[PET-OMAD-S (machine-learned potential)] Lu2Ga2P2SbAs (P2), on the lattice of In2Ga2P2SbAs: wavenumber of the lowest-lying optical phonon at the Brillouin zone centre (negative if imaginary) = -35.03 1/cm
[HSE06] Sr2Lu2Cu2Se3S3 (Cm), -1.5% uniaxial strain along [010]: calculated direct gap Eg,dir = 2.177 eV
[PBEsol] rhombohedral CsF6I (R-3), +1% isotropic strain within the (10-10) plane: cell volume per atom = 20 Å^3/atom
[PBEsol] YAl3O6 (R3): cell volume per atom = 10 Å^3/atom
[PBEsol] InGa4Sb5 (R3m), at 3 GPa (remark: without LO-TO splitting): highest optical phonon frequency at Γ = 230 1/cm
[PBEsol] tetragonal Br5GaK4 (I4): hole effective mass (harmonic mean over directions) = 1.102 mₑ, Voigt–Reuss–Hill shear modulus = 7.77 GPa, E_VRH = 20.00 GPa, stiffness matrix element C11 = 34.32 GPa, stiffness matrix element C12 = 9.31 GPa
[PBEsol+U] cubic Ba2InO6Os (Fm-3m) (remark: not the ground state): calculated VBM–CBM gap = 0.2 eV
[PET-OMAD-S (machine-learned potential)] orthorhombic C2Ta2Ti (Immm): B0 = 218 GPa
[PBEsol] trigonal MgSn2Te3 (P-3m1): stiffness matrix element C33 = 68.66 GPa, stiffness matrix element C44 = 35.60 GPa, ν_VRH = 0.276, longitudinal wave velocity of the polycrystalline aggregate = 3.687 km/s, vt (polycrystal) = 2.051 km/s, elastic-constant Debye temperature TD = 220.3 K
[r2SCAN] rhombohedral Mg3Se5Zn2 (R-3m): formation energy = -1.1 eV/atom
[PBEsol] monoclinic KNaO5S2 (P2_1/m): Voigt–Reuss–Hill shear modulus = 5.42 GPa, E_VRH = 14.44 GPa, highest phonon frequency at q = 0 for the cell used in the calculation = 1212 1/cm, ν_VRH = 0.332, longitudinal wave velocity of the polycrystalline aggregate = 3.203 km/s, vt (polycrystal) = 1.608 km/s
[PBEsol] C15 Cr2Hf (remark: without LO-TO splitting): highest optical phonon frequency at Γ = 362 1/cm
[r2SCAN] KCu3Se2 (P-3m1) (remark: without LO-TO splitting): highest optical phonon frequency at Γ = 338 1/cm
[PBEsol] VRh2Pt (P4/mmm): ρ0λ within the basal plane = 8.282 10⁻¹⁶ Ω m², ρλ product along [001] = 9.057 10⁻¹⁶ Ω m², ν_VRH = 0.261, longitudinal wave velocity of the polycrystalline aggregate = 6.062 km/s, vt (polycrystal) = 3.450 km/s, elastic-constant Debye temperature TD = 478.3 K
[CHGNet 0.3.0+D3(BJ) (machine-learned potential)] rhombohedral Ca2CdO6Se (R-3) (remark: without LO-TO splitting): highest optical phonon frequency at Γ = 694 1/cm
[PBEsol] rhombohedral AsGa2P (R-3m) (remark: without LO-TO splitting): highest optical phonon frequency at Γ = 371 1/cm
[HSE06] tetragonal FOPr (P4/nmm) (remark: doubtful): calculated VBM–CBM gap = 2.8 eV
[r²SCANh] monoclinic In4PSb3 (Cm) (remark: doubtful: it includes the strain energy of another functional's geometry): ΔE_mix vs. P63mc InSb and P63mc InP = 43.10 meV atom⁻¹
[optPBE-vdW] rhombohedral CdHg3Se2Te2 (R3m): formation energy = -0.2 eV/atom
[PET-MAD-S 1.6 (machine-learned potential)] Sr2GaGe (Amm2) (remark: without LO-TO splitting): highest optical phonon frequency at Γ = 185 1/cm
[PBEsol] perovskite F3KMg, applied [001]–[110] shear of +1.12% (remark: without LO-TO splitting): highest optical phonon frequency at Γ = 470 1/cm [experiment: F3KMg (Pm-3m): highest zone-centre phonon = 457 cm⁻¹ (at room temperature, by far-infrared reflectivity, on a single crystal)]
[HSE06] orthorhombic MoNb5 (Cmmm): electronic DOS in a window of about ±0.4 eV centered on the Fermi energy = 0.949 states/eV per atom
[PBEsol] hexagonal LaPtSb (P6_3mc): cell volume per atom = 24 Å^3/atom
[r2SCAN] orthorhombic LaInO3 (Pnma), -2.25% uniaxial strain along [100], other dimensions held: calculated direct gap Eg,dir = 3.649 eV
[LDA] wurtzite ZnO (P63mc), -1.2% biaxial strain in the (10-10) plane: calculated VBM–CBM gap = 0.7 eV [experiment: unstrained ZnO (adamantine, P63mc): band gap = 3.3 eV (300 K)]
[PBEsol] monoclinic Mg2N3Ta (C2/c): vt (polycrystal) = 3.445 km/s, elastic-constant Debye temperature TD = 497.2 K
[LDA] cubic CuMgRhZr (F-43m): wavenumber of the lowest-lying optical phonon at the Brillouin zone centre (negative if imaginary) = 114.4 1/cm
[PBEsol] tetragonal AgAlMg4 (I422): formation energy = -0.1 eV/atom
[r2SCAN] monoclinic Ge2HgMgTe4 (P2/m): formation energy = -0.2 eV/atom
[HSE12] MnSi4 (I4/mmm): magnetic moment per atom = 0.4 Bohr magnetons per atom
[MS1] cubic AuNTi3 (Pm-3m), (001) biaxial strain, ε∥ = +3%, ε⊥ = 0: magnetic moment per atom = 0.2 Bohr magnetons per atom
[r2SCAN] MnInGaTe4 (I-4) (remark: not the ground state): magnetic moment per atom = 0.7 Bohr magnetons per atom